HSE06@PBE predicts that SnZrCa2O6 [P4/mmm] has a calculated smallest direct gap of 4.913 eV.
Experimentally, unstrained SrTiO3 (perovskite, Pm-3m) has a smallest direct gap of 3.75 eV (ellipsometry). PBE0 predicts that cubic SrTiO3 [Pm-3m] (+0.8% biaxial strain in the (001) plane) has a calculated smallest direct gap of 4.375 eV.
When ZnS (F-43m) is measured, the band gap is 3.6 eV (sphalerite). HSE06 hybrid DFT predicts that zinc-blende ZnS [F-43m] has a calculated smallest direct gap of 3.475 eV.
DFT (PBEsol) predicts that Sc4InN5 [C2/m] (+1% uniaxial strain along [100]) has a calculated smallest direct gap of 1.293 eV.